PBE predicts that Fe<sub>3</sub>Ni<sub>3</sub>Si<sub>2</sub> [Pmmm] (-1% (100) biaxial strain) has a calculated VBM–CBM gap of 0.00 eV. PBE predicts that LiBaLaTeO<sub>6</sub> [F-43m] (at a pressure of 16 GPa) has a calculated lowest direct bandgap of 3.697 eV. LDA predicts that NbTaSi<sub>4</sub> [Pmma] has a volume per atom of 14.6 Å³ per atom. PBE gives rock-salt MgSe a K<sub>0</sub> of 61 GPa. As measured, it has a bulk modulus of 62.8 GPa (powder, energy-dispersive X-ray diffraction under pressure). r2SCAN predicts that cubic perovskite CaTiO<sub>3</sub> has a calculated density of 3.949 g/cm^3, a ⟨d<sub>NN</sub>⟩ of 2.086 Å, a lattice parameter along the a axis of 3.852 Å and a ⟨d<sub>NN</sub>⟩ (Ti site, 6-fold coordination) of 1.926 Å. As measured, CaTiO3 (Pm-3m) has a = 3.897 Å (cubic perovskite). As measured, CaTiO3 (Pnma) has a density of 4 g/cm³. PBEsol gives YScAlN<sub>3</sub> [Imm2] ((010)-plane biaxial strain: -3%, cell clamped out of plane) a strain energy of 36.79 meV per atom and a ⟨σ<sub>∥</sub>⟩ (tension positive) of -18.46 GPa. PBEsol predicts that MgSiO<sub>3</sub> [R32] has a calculated density of 3.824 g/cm^3, a ⟨d<sub>NN</sub>⟩ of 1.843 Å, a lattice parameter along the a axis of 4.858 Å, a unit-cell parameter c of 12.80 Å and a ⟨d<sub>NN</sub>⟩ (Mg site, 3-fold coordination) of 1.940 Å. Experimentally, MgSiO3 (enstatite, Pbca) has a density of 3190 kg/m³. LDA predicts that ScInN<sub>2</sub> [R-3m] ((0001)-plane biaxial strain: -3.6%, cell clamped out of plane) has a strain energy of 54.52 meV per atom and a ⟨σ<sub>∥</sub>⟩ (tension positive) of -22.50 GPa. PBE predicts that Pt<sub>2</sub>Cu<sub>3</sub>Al<sub>5</sub> [P4/mmm] (+0.75% (001) biaxial strain) has a lattice parameter along the a axis of 3.167 Å, a unit-cell parameter c of 14.04 Å, a calculated density of 8.438 g/cm^3, a ⟨d<sub>NN</sub>⟩ of 2.628 Å, a min. Pt–1NN distance of 2.642 Å and a longest Pt–X distance (X = first-shell neighbor) of 3.167 Å. MACE-MPA-0 (machine-learned potential) predicts that Mg<sub>2</sub>Zn<sub>3</sub>O<sub>5</sub> [Cm] (-2.4% (001) biaxial strain) has a volume per atom of 12.1 Å³ per atom. PBE gives zinc-blende BeO ((111)-plane biaxial strain: +1.6%, cell clamped out of plane) a ⟨d<sub>NN</sub>⟩ of 1.662 Å, a min. O–1NN distance of 1.662 Å and a longest O–X distance (X = first-shell neighbor) of 1.680 Å. SevenNet-0 (machine-learned potential) predicts that cubic V<sub>4</sub>GaS<sub>8</sub> has a heat of formation of -0.92 eV atom⁻¹.